[HSE06] indium orthoniobate (InNbO4) (space group No. 13), uniaxially strained by +0.8% along [100]: calculated energy band gap = 4.78 eV
[DD-r²SCANH] Ca4Ga6O12S (space group No. 217): calculated energy band gap = 5.64 eV
[SCAN+rVV10] Ge3Bi2Se3Te3 (space group No. 160): calculated energy band gap = 0.00 eV
[B1WC] Sb4Se3 (space group R-3m), +1.5% biaxial strain in the (0001) plane (remark: doubtful: the k-points may have missed a band edge, or a crossing of bands): calculated energy band gap = 0.38 eV
[r²SCAN+rVV10] Mo5Cu3Ni2 (space group No. 8), external pressure of 10 GPa: calculated energy band gap = 0.00 eV
[HSE06] MgSn (space group Pm-3m): calculated energy band gap = 0.00 eV
[HSE12] SrPdPb3 (space group I4mm): calculated energy band gap = 0.00 eV
[HSE06+D3(BJ)] C26H20N2O4Se4 (space group No. 15): calculated energy band gap = 1.54 eV
[HSE06] NaLi2CrF6 (space group No. 148), lattice parameters set to NaLi2MoF6 values: calculated energy band gap = 5.95 eV
[HLE16] CuNbO3 (space group No. 14), biaxial ε∥ = +1%, (001) plane: calculated energy band gap = 1.00 eV; vs observed: unstrained CuNbO3 (monoclinic, C2/m): band gap 2.0 eV
[vdW-DF-cx] NiCu3Al (space group No. 107), external pressure of 5 GPa: calculated energy band gap = 0.00 eV
[rev-vdW-DF2] Ga4Al2AsSb5 (space group No. 5), biaxial ε∥ = +1%, (001) plane: calculated energy band gap = 0.16 eV
[HSE12] MgZn4S3Se2 (space group No. 160): calculated energy band gap = 2.89 eV
[HSEsol] V6AlSn (space group No. 148): calculated energy band gap = 0.00 eV
[HSE06] Ni3CoSn3 (space group No. 8): calculated energy band gap = 0.00 eV
[HSE06] Ca4SeTe3 (space group Cmmm): calculated energy band gap = 2.22 eV
[HSE06] MnFe5GeGa (space group Amm2), +1% uniaxial strain along [010]: calculated energy band gap = 0.00 eV
[r²SCAN] Sc3S (space group No. 63): calculated energy band gap = 0.00 eV
[GGA-PBEsol] MnFeNi6 (space group No. 123), [110], [001] shear strain component = +1.2%: calculated energy band gap = 0.00 eV
[GGA-PBEsol] FeSn4 (space group No. 124): calculated energy band gap = 0.00 eV
[MVS] cubic ScPb2TaO6, external pressure of 3 GPa: calculated energy band gap = 3.02 eV
[HISS] Sc2Ir4SnGe (space group No. 129): calculated energy band gap = 0.00 eV
[HSE06] magnesium aluminium oxide spinel, biaxial ε∥ = -1.5%, (110) plane: calculated energy band gap = 7.31 eV
[HSE06] MnNbO3 (space group R-3c), no spin: calculated energy band gap = 0.00 eV
[HSE06] Rb2PbTe2 (space group No. 72), biaxial ε∥ = +1.5%, (001) plane: calculated energy band gap = 1.91 eV
[GGA-PBEsol] Ba2HfSe4 (space group No. 139): calculated energy band gap = 0.36 eV
[HSE06] Y3GaO6 (space group No. 36), uniaxially strained by +2.4% along [100]: calculated energy band gap = 5.30 eV; vs observed: unstrained Y3GaO6 (Cmc21): band gap 5.49 eV (powder, UV-visible absorption)
[LDA] HfTi3CrC5 (space group No. 160), under biaxial strain of -2.25% in the (0001) plane, other dimensions fixed: calculated energy band gap = 0.00 eV
[AM05+SOC] Zr3Ga (space group No. 221): calculated energy band gap = 0.00 eV
[GW (G₀W₀@PBE)] D022 NbAl3 (space group I4/mmm): calculated energy band gap = 0.00 eV; vs observed: NbAl3 (tI8 (Al3Ti type), I4/mmm): band gap 0 eV (a metal, no gap)
[r²SCAN0] In2PbZrO6 (space group No. 146): calculated energy band gap = 4.65 eV
[MS0] BaAg2GaSe4 (space group No. 121): calculated energy band gap = 0.00 eV